Computed values

* RuAuF6 in R-3m: HSE06 maximum atom-resolved spin moment 1.901 μ_B
* stannous oxide in Pmn2₁, No. 31, +2.25% [100]/[001] shear strain: r²SCAN+D3(BJ) average electron effective mass 0.35 m_e
* selenium in Pm3̄m, No. 221, at 1.5 GPa: PET-OMat-S (machine-learned potential) bulk modulus B0 62 GPa; vs measured: Se (phase not stated) at ambient pressure: bulk modulus = 9.1 GPa (measurement temperature between 1 and 300 K)
* Ge₂Bi₂Se₅, atomically thin sheet, under an in-plane biaxial strain of -0.5%: mTASK valence band maximum below the vacuum level 5.32 eV
* ZnTlGaSe2Te2 in C2: LDA (remark: doubtful: it includes the strain energy of another functional's geometry) formation energy per atom -0.33 eV per atom
* Cd2Zn4S3Se3 in P3m1: HSE06 atomic volume 23.2 Å³/atom
* carbon disulphide in P4₂/mnm, No. 136: MACE-MPA-0+D3(BJ) (machine-learned potential) (remark: doubtful: it relaxed to a cell whose proportions differ from the given one's by over 8%; without LO-TO splitting) highest-frequency Γ mode without LO–TO splitting 1505 1/cm; vs measured: CS2 (Cmce): highest zone-centre phonon = 1530 cm⁻¹ (ATR infrared)
* Au₆Mn₅ in Immm, No. 71, at 8 GPa: PBEsol density of states N(E) averaged over approximately EF ± 0.4 eV 0.567 states/eV per atom, spin polarisation in the vicinity of the Fermi level 3.69 %, maximum atom-resolved spin moment 3.634 μ_B
* TiMoN₂ in P4/mmm, No. 123: RPA@PBEsol (remark: doubtful: it includes the strain energy of another functional's geometry) formation energy per atom -0.90 eV per atom
* Ta7In in Cmmm, at 6 GPa: PBEsol density of states N(E) averaged over approximately EF ± 0.2 eV 0.749 states/eV per atom
* Pb2ZnWO6 in I4/m: r²SCAN mass density 9.839 g/cc, mean NN distance 2.085 Å, cell parameter a 5.615 Å, unit cell dimension c 8.132 Å, mean bond length between the W site and its 6 nearest neighbours 1.932 Å
* zirconium germanate in P4̄m2, No. 115: PBEsol formation energy per atom -2.42 eV per atom
* SnGe₅SeTe₅ in Cm, No. 8: PET-OMat-S (machine-learned potential) atomic volume 28.6 Å³/atom
* KNaTl₂Cl₈ in I4̄, No. 82, -2% uniaxial strain parallel to [100]: r²SCAN (remark: doubtful) hole effective mass (harmonic mean over directions) 2.152 m_e
* Cd₄BeS₅ in R3m, No. 160: PET-MAD-S 1.6 (machine-learned potential) bulk modulus B0 62 GPa
* RuFeIr₄ in Pmmm, No. 47: r²SCAN density of states N(E) averaged over approximately EF ± 0.2 eV 0.907 states/eV per atom, spin polarisation in the vicinity of the Fermi level -3.12 %, maximum atom-resolved spin moment 2.935 μ_B
* IrCo2GeSi2 in Amm2: LDA magnetic moment per atom 0.00 Bohr magnetons per atom
* C₄H₁₀N₁₂O₈ in C2/c, No. 15: GW (G0W0 from r²SCAN) computed smallest direct gap 6.386 eV
* C₈H₉NSe in P1̄, No. 2, at 0.5 GPa: DD-RSH-CAM computed energy gap 3.99 eV
* AgSbF₄ in P4/mmm, No. 123: PET-MAD-S 1.6+D3(BJ) (machine-learned potential) atomic volume 14.4 Å³/atom
* TiMnIrSn in F-43m: PBE0 atomic volume 14.8 Å³/atom
* Zn5SeTe4 in Cm, +3% uniaxial strain along [001]: PBEsol hole effective mass (harmonic mean over directions) 0.182 m_e, E_strained − E_unstrained 5.916 meV atom⁻¹, uniaxial stress (tension positive) 2.447 GPa
* Ba₄Ga₆O₁₂S in I4̄3m, No. 217: SevenNet-l3i5+D3(BJ) (machine-learned potential) bulk modulus B0 69 GPa
* BaAg₂SiO₃Se in Cmm2, No. 35: PBEsol (remark: doubtful: the gap is so narrow that the bands may be inverted) hole effective mass (harmonic mean over directions) 1.243 m_e